Calculated properties

| compound | space group | system | theory | result | expt. |
|---|---|---|---|---|---|
| CdCu2S2Se2Sn | C2 | - | r2SCAN meta-GGA | formation energy -0.49 eV/atom | - |
| intermetallic Ta6W | R-3 | (14-50)-oriented surface | r2SCAN+rVV10 | surface energy 3.00 J/m2 | - |
| holmium indium telluride (HoInTe2) | R-3m | - | r2SCAN+rVV10 | density 6.76 g/cm³; energy above competing phases 21 meV/atom; states at Fermi level 0.02 per eV per atom | - |
| intermetallic Co14Pt | P42/mnm | (110)-oriented surface | r2SCAN meta-GGA | surface energy 2.19 J/m2 | - |
| La3Sb2Te | Immm | - | DFT (PBEsol) | density 6.55 g/cm³; energy above competing phases -3 meV/atom; states at Fermi level 0.35 per eV per atom | - |
| hexagonal NiO3Sr | P63/mmc | (10-10)-oriented surface, non-spin-polarized | r2SCAN+U | ionization energy 4.62 eV | - |
| rubidium molybdenum sulfide (RbMo3S3) | P63/m | (10-10)-oriented surface | r2SCAN meta-GGA | work function 2.95 eV | - |
| nickel molybdenum nitride (NiMo17N36) | R3m | - | r2SCAN meta-GGA | formation energy -0.31 eV/atom | - |
| CHf4O | P21/c | Cl(i) | r2SCAN meta-GGA | change of the cell's net moment with one Cl atom added 0.00 μB | - |
| bismuth niobium telluride (BiNb3Te3) | P63/m | - | r2SCAN+rVV10 | calculated band gap 0.00 eV | - |
| sulvanite Cu3NbS4 | P-43m | - | r2SCANh | volume 20.8 Å³/atom | volume 20.80 Å³/atom (294 K, diffraction) |
| lithium yttrium nickel germanide (LiYNi2Ge2) | Pmc21 | - | r2SCAN meta-GGA | shear modulus 47 GPa; Young's modulus 122 GPa | - |